Relaxed structures from a DFT study of Er on Ba's site in BaTiO3 (R3m)

They can include metastable forms and reference structures, such as a clean host or a free molecule. Learned potentials proposed many of the starting structures, and made any amorphous part.

A periodic cell (Ba11ErO36Ti12, charge +1), relaxed in r2SCAN with forces of up to 0.14 eV/Å left:
60
Lattice="-5.6797 6.5584 -4.6628 2.8399 8.198 4.6628 5.6797 6.5584 -4.6628" pbc="T T T"
Ba -0.012 9.844 -6.993
O -2.846 9.808 -6.939
O 2.845 9.773 -6.916
O -1.36 12.314 -6.893
O 1.436 12.314 -6.9
O 0.024 14.75 -6.908
O 1.448 17.25 -6.877
Ti 0.033 13.118 -5.966
Ba -2.832 11.476 -4.65
Ba 2.863 11.457 -4.667
O 3.05 6.537 -4.571
O -2.798 6.582 -4.555
O -1.368 9.046 -4.571
O 1.444 8.997 -4.571
O 4.358 8.953 -4.597
O -4.226 9.058 -4.559
O 0.038 11.442 -4.57
O 1.458 13.975 -4.583
O 4.227 13.971 -4.576
O 2.847 16.442 -4.574
O 1.501 19.023 -4.591
O -1.44 13.976 -4.545
Ti 0.005 9.841 -3.583
Ti 5.71 9.765 -3.602
Ti 2.825 14.695 -3.549
Ba 5.631 13.061 -2.372
Ba -0.021 3.278 -2.326
O 1.438 5.768 -2.281
Ba -2.829 8.192 -2.325
Ba 2.868 8.189 -2.334
Ba -0.021 13.111 -2.335
O 2.821 13.114 -2.271
O 1.346 15.592 -2.252
O -1.376 5.759 -2.235
O 0.012 8.172 -2.234
O -1.437 10.701 -2.239
O 1.444 10.665 -2.229
O 4.206 10.672 -2.238
O 4.295 15.567 -2.219
O -1.509 15.535 -2.047
Ti 0.006 6.553 -1.256
Ti -2.846 11.393 -1.19
Ti 2.812 11.446 -1.244
Ti -0.039 16.368 -1.211
Ti 5.636 16.411 -1.223
Er 8.176 14.517 -0.409
Ba -0.003 9.835 0.016
Ba 5.676 9.832 0.003
Ba 2.827 14.752 -0.003
O 0.014 4.879 0.076
O 1.445 7.399 0.094
O 2.843 9.842 0.123
O 1.372 12.33 0.079
O 4.332 12.355 0.071
O -1.457 12.463 0.065
Ti 2.828 8.178 1.077
Ti 5.661 13.109 1.126
Ti -0.04 13.176 1.057
O 2.8 6.63 2.503
O 1.452 8.953 2.527

A periodic cell (Ba11ErO36Ti12, charge +1), relaxed in r2SCAN with forces of up to 0.18 eV/Å left:
60
Lattice="-5.6797 6.5584 -4.6628 2.8399 8.198 4.6628 5.6797 6.5584 -4.6628" pbc="T T T"
Ba -0.037 9.836 -6.992
O -2.828 9.856 -6.952
O -1.339 12.344 -6.98
O 2.837 9.789 -6.904
O 1.425 12.318 -6.912
O 0.033 14.752 -6.896
O 1.444 17.261 -6.904
Ti 0.024 13.112 -5.976
Ba 2.841 11.451 -4.654
Ba -0.014 6.543 -4.646
O 2.981 6.528 -4.601
O -2.831 6.578 -4.588
O 4.364 8.878 -4.571
O -4.235 9.031 -4.572
O -1.375 9.035 -4.562
O 1.435 8.999 -4.576
O 0.014 11.437 -4.589
O 4.232 13.948 -4.594
O 1.441 13.961 -4.588
O 2.823 16.469 -4.617
Ti 5.695 9.752 -3.598
Ti -0.026 9.857 -3.576
Ti 2.784 14.638 -3.488
Ba -0.037 3.267 -2.312
O 1.433 5.742 -2.281
Ba -2.836 8.186 -2.317
Ba 2.841 8.16 -2.319
O -1.445 10.706 -2.259
Ba 5.603 13.043 -2.347
Ba -0.035 13.098 -2.323
O 2.808 13.156 -2.298
O 1.372 15.596 -2.261
O -1.392 5.753 -2.241
O 0.008 8.157 -2.219
O 1.422 10.667 -2.243
O 4.183 10.657 -2.241
O -1.447 15.602 -2.164
O 4.278 15.579 -2.246
Ti -0.062 6.568 -1.227
Ti -2.872 11.372 -1.155
Ti 2.8 11.357 -1.181
Ti -0.061 16.315 -1.184
Ti 5.595 16.402 -1.216
Er 8.038 14.55 -0.302
Ba 2.833 4.907 0.002
Ba -0.036 9.825 0.025
Ba 5.654 9.812 0.026
O 7.16 12.465 0.042
O -0.018 4.837 0.081
O 1.425 7.378 0.117
O 4.202 7.404 0.113
O 2.799 9.876 0.079
O 1.355 12.333 0.081
O 4.291 12.323 0.07
O -1.449 12.415 0.084
Ti 2.806 8.117 1.13
Ti -0.06 13.142 1.069
Ti 5.59 13.057 1.184
O 2.812 6.715 2.517
O 1.444 8.978 2.536

A periodic cell (Ba25ErO78Ti26, charge +1), relaxed in r2SCAN:
130
Lattice="-2.8399 11.4772 -4.6628 -8.5196 -1.6396 -9.3255 -5.6797 6.5584 9.3255" pbc="T T T"
O -9.928 4.106 -11.555
O -9.941 9.037 -11.553
Ti -11.344 9.842 -10.619
Ba -8.524 8.189 -9.319
O -8.527 3.216 -9.225
O -9.965 5.74 -9.215
O -11.357 8.161 -9.223
O -12.809 10.676 -9.227
O -9.914 10.678 -9.224
O -7.126 10.67 -9.22
O -14.207 13.093 -9.216
Ti -8.503 1.571 -8.248
Ti -11.363 6.552 -8.241
Ti -8.535 11.47 -8.241
Ba -8.524 4.892 -6.993
Ba -11.363 9.837 -6.993
Ba -5.735 9.802 -7.008
O -8.507 -0.014 -6.894
O -9.982 2.455 -6.894
O -7.064 2.471 -6.881
O -11.37 4.883 -6.882
O -5.675 4.896 -6.891
O -12.811 7.392 -6.882
O -9.93 7.379 -6.882
O -7.138 7.377 -6.888
O -8.535 9.802 -6.886
O -12.757 12.31 -6.89
O -9.961 12.313 -6.885
Ti -11.355 3.261 -5.908
Ti -5.681 3.272 -5.908
Ti -8.546 8.175 -5.908
Ti -11.367 13.116 -5.906
Ba -8.519 1.641 -4.653
Ba -5.694 6.551 -4.652
Ba -8.531 11.468 -4.652
O -9.915 4.108 -4.565
O -7.123 4.121 -4.554
Ba -11.367 6.549 -4.642
O -8.524 6.539 -4.55
O -12.762 9.036 -4.564
O -9.962 9.022 -4.551
O -7.026 9.059 -4.564
O -4.187 9.185 -4.564
O -11.357 11.447 -4.556
Ba -14.193 11.492 -4.646
O -5.495 11.458 -4.561
O -9.903 13.949 -4.556
O -12.833 13.958 -4.563
O -15.668 14.085 -4.573
O -5.671 1.62 -4.545
O -4.224 4.133 -4.545
Ti -8.531 4.91 -3.575
Ti -2.831 4.921 -3.562
Ti -11.372 9.826 -3.573
Ti -14.241 14.803 -3.583
Ti -5.688 9.833 -3.527
Ba -11.37 3.278 -2.31
Ba -5.685 3.279 -2.323
Ba -14.2 8.188 -2.308
Ba -8.537 8.184 -2.317
O -5.651 8.189 -2.259
Ba -2.831 8.213 -2.314
O -7.093 10.681 -2.258
Ba -11.375 13.117 -2.332
Ba -5.668 13.112 -2.317
O -4.206 0.816 -2.203
O -2.814 3.228 -2.225
O -8.519 3.256 -2.227
O -10.012 5.734 -2.228
O -7.074 5.764 -2.223
O -4.281 5.751 -2.223
O -11.399 8.134 -2.229
O -12.805 10.664 -2.232
O -9.906 10.659 -2.224
O -4.208 10.684 -2.25
O -14.221 13.075 -2.233
O -8.52 13.083 -2.227
O -12.753 15.593 -2.224
O -12.88 5.676 -2.036
Ti -2.873 1.65 -1.199
Ti -11.4 6.529 -1.198
Ti -5.672 6.554 -1.239
Ti -14.206 11.467 -1.246
Ti -8.526 11.476 -1.237
Ba -8.523 4.917 0.003
Ba -2.827 4.915 0.021
Ba -11.364 9.824 0.004
Ba -5.671 9.84 0.013
Ba -8.527 14.748 0.015
O -4.248 2.445 0.105
O -1.335 2.367 0.091
O -11.351 4.925 0.127
O -5.667 4.881 0.099
O -12.777 7.373 0.125
O -9.908 7.395 0.106
O -7.111 7.396 0.099
O -4.241 7.385 0.1
O -8.505 9.812 0.096
O -12.759 12.297 0.099
O -9.961 12.303 0.103
O -7.08 12.312 0.107
O -11.364 14.715 0.1
Ti -5.686 3.282 1.103
Ti -8.515 8.196 1.089
Ti -11.373 13.096 1.082
Ti -5.669 13.111 1.079
Ba -11.355 6.559 2.345
Ba -5.678 6.558 2.344
Ba -8.519 11.469 2.338
O -7.116 4.106 2.429
O -4.248 4.106 2.442
O -8.51 6.529 2.436
O -9.952 9.035 2.441
O -7.075 9.033 2.447
O -5.687 11.46 2.44
O -9.921 13.978 2.454
O -7.144 13.993 2.451
O -8.569 16.466 2.551
Ti -8.527 4.913 3.415
Ti -5.678 9.845 3.42
Ti -8.532 14.71 3.464
Er -8.832 17.831 4.297
Ba -8.524 8.195 4.675
O -7.084 5.747 4.788
O -4.293 5.751 4.81
O -5.687 8.174 4.809
O -7.13 10.694 4.772
O -8.526 13.145 4.768
Ti -5.695 6.545 5.756
O -7.063 7.31 7.223

A periodic cell (Ba25ErO78Ti26, charge +1), relaxed in r2SCAN:
130
Lattice="-2.8399 11.4772 -4.6628 -8.5196 -1.6396 -9.3255 -5.6797 6.5584 9.3255" pbc="T T T"
O -9.929 4.096 -11.545
O -9.932 9.027 -11.544
Ti -11.337 9.834 -10.614
Ba -8.524 8.177 -9.311
O -8.528 3.195 -9.213
O -9.964 5.727 -9.204
O -11.358 8.147 -9.216
O -12.808 10.666 -9.22
O -9.914 10.664 -9.213
O -7.128 10.657 -9.21
O -14.204 13.082 -9.207
Ti -8.498 1.554 -8.241
Ti -11.361 6.54 -8.234
Ti -8.539 11.457 -8.233
Ba -8.525 4.879 -6.983
Ba -11.364 9.826 -6.984
Ba -5.743 9.788 -7
O -8.495 -0.022 -6.882
O -9.98 2.441 -6.885
O -7.062 2.461 -6.87
O -11.37 4.868 -6.87
O -5.673 4.887 -6.88
O -12.811 7.38 -6.873
O -9.932 7.368 -6.873
O -7.141 7.363 -6.881
O -8.538 9.788 -6.875
O -12.758 12.3 -6.881
O -9.965 12.302 -6.874
Ti -11.352 3.246 -5.901
Ti -5.682 3.263 -5.899
Ti -8.552 8.162 -5.9
Ti -11.373 13.105 -5.894
Er -3.215 11.266 -4.997
Ba -8.517 1.631 -4.642
O -9.917 4.096 -4.554
Ba -11.371 6.535 -4.633
Ba -5.7 6.534 -4.639
O -12.762 9.022 -4.554
O -7.037 9.041 -4.554
O -4.193 9.179 -4.555
O -5.51 11.448 -4.56
Ba -14.193 11.481 -4.639
Ba -8.543 11.456 -4.638
O -12.829 13.948 -4.551
O -15.654 14.056 -4.555
O -5.672 1.607 -4.534
O -7.128 4.111 -4.542
O -4.226 4.121 -4.532
O -8.529 6.528 -4.54
O -9.964 9.009 -4.542
O -11.36 11.435 -4.545
O -9.901 13.941 -4.542
Ti -8.541 4.901 -3.562
Ti -2.833 4.907 -3.551
Ti -11.377 9.808 -3.562
Ti -14.245 14.795 -3.578
Ti -5.712 9.809 -3.502
Ba -11.373 3.267 -2.298
Ba -5.695 3.27 -2.313
Ba -14.204 8.176 -2.297
Ba -8.55 8.168 -2.299
O -5.653 8.188 -2.253
Ba -2.833 8.202 -2.307
O -7.087 10.666 -2.251
O -4.194 10.687 -2.257
Ba -11.38 13.106 -2.323
Ba -5.668 13.1 -2.307
O -4.217 0.806 -2.195
O -8.521 3.246 -2.214
O -2.82 3.223 -2.213
O -10.01 5.724 -2.22
O -4.286 5.744 -2.209
O -7.074 5.759 -2.206
O -11.397 8.13 -2.221
O -12.805 10.652 -2.22
O -9.903 10.652 -2.21
O -14.217 13.062 -2.219
O -8.518 13.072 -2.215
O -12.748 15.584 -2.212
O -12.868 5.681 -2.049
Ti -2.893 1.64 -1.187
Ti -11.412 6.514 -1.191
Ti -5.676 6.537 -1.221
Ti -14.206 11.457 -1.239
Ti -8.535 11.47 -1.22
Ba -8.53 4.909 0.015
Ba -2.826 4.903 0.031
Ba -11.366 9.81 0.014
Ba -5.671 9.83 0.024
Ba -8.524 14.739 0.027
O -1.323 2.337 0.104
O -4.247 2.435 0.115
O -11.347 4.914 0.13
O -5.669 4.874 0.109
O -12.767 7.364 0.131
O -9.901 7.388 0.122
O -7.108 7.387 0.112
O -4.241 7.374 0.112
O -8.503 9.805 0.107
O -12.758 12.283 0.111
O -9.955 12.289 0.11
O -7.077 12.3 0.116
O -11.364 14.7 0.11
Ti -5.695 3.276 1.121
Ti -8.515 8.19 1.099
Ti -11.376 13.084 1.092
Ti -5.665 13.101 1.087
Ba -8.518 11.459 2.35
O -7.11 4.092 2.439
O -4.248 4.093 2.45
Ba -11.351 6.55 2.352
Ba -5.678 6.548 2.36
O -8.507 6.516 2.451
O -9.952 9.026 2.454
O -7.074 9.023 2.458
O -5.686 11.449 2.45
O -9.925 13.968 2.462
O -7.146 13.983 2.459
O -8.569 16.462 2.572
Ti -8.529 4.903 3.426
Ti -5.677 9.831 3.429
Ti -8.535 14.702 3.475
Ba -8.525 8.183 4.686
O -7.087 5.732 4.802
O -4.297 5.739 4.823
O -5.692 8.165 4.818
O -7.134 10.685 4.784
O -8.531 13.133 4.778
Ti -5.698 6.537 5.77
O -7.071 7.302 7.229

A periodic cell (Ba11ErO36Ti12, charge +1), relaxed in HSE06 with forces of up to 0.14 eV/Å left:
60
Lattice="-5.6797 6.5584 -4.6628 2.8399 8.198 4.6628 5.6797 6.5584 -4.6628" pbc="T T T"
O -2.853 9.797 -6.919
O 2.849 9.755 -6.891
O -1.341 12.325 -6.888
O 1.429 12.321 -6.886
O 0.028 14.739 -6.891
O 1.462 17.259 -6.859
Ti 0.036 13.12 -6.002
Ba -2.829 11.474 -4.672
Ba 2.862 11.46 -4.689
O 3.026 6.527 -4.551
O 4.379 8.937 -4.578
O -1.355 9.049 -4.553
O 1.44 9.006 -4.555
O 0.036 11.423 -4.554
O 1.47 13.979 -4.567
O 4.216 13.974 -4.556
O 2.846 16.427 -4.56
O 1.484 19.011 -4.561
O -2.819 6.573 -4.545
O -4.234 9.053 -4.541
Ti 0.014 9.836 -3.624
Ti 5.714 9.758 -3.637
Ti 2.829 14.708 -3.601
Ba -0.021 13.116 -2.355
Ba 5.638 13.064 -2.38
O 1.431 5.77 -2.26
Ba -2.822 8.193 -2.347
Ba 2.869 8.189 -2.348
O 2.822 13.102 -2.256
Ba 2.828 18.038 -2.346
O -1.362 5.766 -2.218
O 0.016 8.158 -2.215
O -1.453 10.713 -2.221
O 1.449 10.672 -2.217
O 4.189 10.678 -2.218
O 1.33 15.598 -2.232
O 4.309 15.573 -2.203
O -2.876 13.18 -2.132
O -1.495 15.551 -2.05
Ti 0.014 6.553 -1.298
Ti 2.808 11.456 -1.291
Ti 5.635 16.403 -1.253
Ti -2.846 11.402 -1.227
Ti -0.039 16.372 -1.25
Ba -0.004 9.839 -0.007
Ba 5.67 9.831 -0.014
Ba 2.823 14.756 -0.025
O 0.008 4.849 0.097
O 1.452 7.396 0.117
O 4.223 7.42 0.137
O 2.832 9.828 0.137
O 1.352 12.344 0.097
O 4.343 12.362 0.091
O -1.449 12.462 0.093
Ti 2.821 8.184 1.05
Ti -0.043 13.184 1.024
Ti 5.666 13.11 1.087
Ba 2.818 11.477 2.31
O 1.443 8.959 2.541
Er 2.528 7.989 4.288

A periodic cell (Ba11ErO36Ti12, net moment 1 μB), relaxed in HSE06 with forces of up to 0.14 eV/Å left:
60
Lattice="-5.6797 6.5584 -4.6628 2.8399 8.198 4.6628 5.6797 6.5584 -4.6628" pbc="T T T"
O 2.86 9.759 -6.873
O 1.433 12.321 -6.896
O -1.328 12.358 -6.913
O 0.04 14.754 -6.878
O 1.453 17.267 -6.859
Ti 0.04 13.13 -6
Ba 2.866 11.477 -4.678
O 3.019 6.566 -4.578
O 4.377 8.94 -4.566
O -1.355 9.043 -4.579
O 1.427 9.01 -4.557
O 0.031 11.426 -4.562
O 1.476 13.959 -4.589
O 4.264 13.951 -4.592
O 2.859 16.424 -4.598
O 1.496 19.032 -4.588
O -2.784 6.514 -4.538
O -4.251 9.078 -4.523
O -1.438 13.972 -4.529
Ti 0.005 9.846 -3.62
Ti 5.703 9.775 -3.617
Ti 2.743 14.764 -3.55
Ba 5.618 13.075 -2.384
Ba 2.827 18.045 -2.355
Ba -0.021 3.274 -2.327
O 2.871 3.358 -2.349
O 1.425 5.782 -2.267
Ba -2.825 8.193 -2.333
Ba 2.849 8.179 -2.342
Ba -0.023 13.12 -2.335
O 2.83 13.066 -2.26
O 1.485 15.539 -2.346
O -1.362 5.761 -2.222
O 0.001 8.171 -2.228
O -1.457 10.714 -2.244
O 1.439 10.661 -2.219
O 4.191 10.66 -2.209
O 4.322 15.575 -2.215
O -2.863 13.173 -2.135
O -1.504 15.538 -2.085
Ti 2.801 11.459 -1.28
Ti -0.047 6.59 -1.246
Ti -2.859 11.415 -1.224
Ti -0.064 16.353 -1.16
Ti 5.629 16.382 -1.232
Er 8.134 14.548 -0.36
Ba 2.833 4.934 -0.019
Ba -0.009 9.824 0.007
Ba 5.659 9.844 0.02
Ba 2.838 14.74 -0.012
O 0.002 4.863 0.1
O 1.471 7.395 0.119
O 2.844 9.817 0.143
O 1.385 12.306 0.101
O -1.418 12.405 0.098
O 4.323 12.359 0.074
Ti -0.031 13.148 1.043
Ti 2.844 8.191 1.07
Ti 5.619 13.054 1.156
O 1.442 8.965 2.525

A periodic cell (Ba11ErO36Ti12, charge +1), relaxed in DD-RSH-CAM with forces of up to 0.16 eV/Å left:
60
Lattice="-5.6797 6.5584 -4.6628 2.8399 8.198 4.6628 5.6797 6.5584 -4.6628" pbc="T T T"
O 2.846 9.746 -6.877
O -2.852 9.797 -6.913
O -1.33 12.333 -6.894
O 1.435 12.329 -6.89
O 0.038 14.736 -6.895
O 1.471 17.254 -6.853
Ti 0.044 13.122 -6.004
Ba -2.826 11.477 -4.675
Ba 2.878 11.467 -4.687
O 4.382 8.93 -4.57
O 1.437 9.005 -4.558
O 0.042 11.412 -4.557
O 1.475 13.981 -4.568
O 4.209 13.982 -4.555
O 2.843 16.42 -4.559
O 1.474 19.001 -4.553
O 3.01 6.524 -4.543
O -2.819 6.575 -4.546
O -1.344 9.048 -4.547
O -4.228 9.051 -4.54
Ti 0.023 9.837 -3.627
Ti 5.721 9.759 -3.647
Ti 2.829 14.714 -3.607
Ba -0.022 13.115 -2.359
Ba 5.631 13.054 -2.392
O 1.432 5.777 -2.261
Ba -2.809 8.201 -2.345
Ba 2.87 8.198 -2.339
O 2.819 13.096 -2.257
Ba 2.826 18.034 -2.349
O -1.353 5.78 -2.221
O 0.02 8.151 -2.215
O -1.461 10.716 -2.212
O 1.447 10.674 -2.222
O 4.179 10.677 -2.209
O 1.32 15.597 -2.227
O 4.308 15.576 -2.197
O -2.878 13.167 -2.13
O -1.487 15.558 -2.065
Ti 0.024 6.556 -1.302
Ti 2.801 11.459 -1.299
Ti -0.046 16.374 -1.254
Ti 5.633 16.398 -1.252
Ti -2.847 11.404 -1.224
Er 8.209 14.552 -0.368
Ba -0.002 9.846 -0.006
Ba 5.663 9.829 -0.014
Ba 2.815 14.744 -0.034
O 0.012 4.837 0.097
O 1.45 7.396 0.117
O 4.212 7.426 0.14
O 2.822 9.818 0.138
O 1.343 12.347 0.095
O 4.348 12.364 0.096
O -1.447 12.455 0.1
Ti -0.043 13.188 1.014
Ti 2.815 8.186 1.05
Ti 5.664 13.108 1.085
Ba 2.813 11.483 2.303
O 1.432 8.959 2.539

A periodic cell (Ba11ErO36Ti12, net moment 1 μB), relaxed in DD-RSH-CAM with forces of up to 0.13 eV/Å left:
60
Lattice="-5.6797 6.5584 -4.6628 2.8399 8.198 4.6628 5.6797 6.5584 -4.6628" pbc="T T T"
O 2.859 9.758 -6.868
O 1.428 12.321 -6.895
O -1.317 12.37 -6.912
O 0.042 14.752 -6.875
O 1.458 17.268 -6.852
Ti 0.046 13.135 -6.001
Ba 2.869 11.479 -4.68
O 3.011 6.569 -4.579
O 4.379 8.941 -4.559
O -1.351 9.042 -4.577
O 1.421 9.01 -4.555
O 0.03 11.416 -4.558
O 4.27 13.947 -4.597
O 1.483 13.959 -4.596
O 2.856 16.415 -4.598
O -2.791 6.503 -4.535
O -4.259 9.075 -4.52
O -1.447 13.978 -4.523
Ti 0.011 9.843 -3.623
Ti 5.704 9.771 -3.618
Ti 2.747 14.77 -3.563
O 2.87 3.373 -2.356
Ba 5.617 13.074 -2.386
O 1.498 15.528 -2.359
Ba 2.823 18.044 -2.357
Ba -0.023 3.28 -2.33
O 1.427 5.785 -2.266
Ba -2.823 8.193 -2.337
Ba 2.851 8.18 -2.339
Ba -0.024 13.122 -2.343
O 2.828 13.056 -2.256
O -1.354 5.764 -2.218
O 0.003 8.162 -2.226
O -1.465 10.717 -2.242
O 1.439 10.663 -2.221
O 4.185 10.661 -2.202
O 4.33 15.578 -2.212
O -2.865 13.166 -2.127
O -1.513 15.536 -2.093
Ti -0.041 6.591 -1.252
Ti 2.799 11.46 -1.286
Ti -2.855 11.421 -1.232
Ti -0.059 16.353 -1.159
Ti 5.63 16.382 -1.232
Er 8.133 14.553 -0.359
Ba 2.832 4.937 -0.023
Ba -0.009 9.824 0.004
Ba 5.658 9.844 0.017
Ba 2.835 14.735 -0.018
O 0 4.849 0.111
O 1.474 7.398 0.126
O 2.84 9.815 0.145
O 1.373 12.308 0.104
O -1.416 12.397 0.105
O 4.327 12.365 0.076
O 7.17 12.476 0.078
Ti -0.035 13.146 1.04
Ti 2.85 8.202 1.074
Ti 5.624 13.056 1.151
O 1.434 8.967 2.532
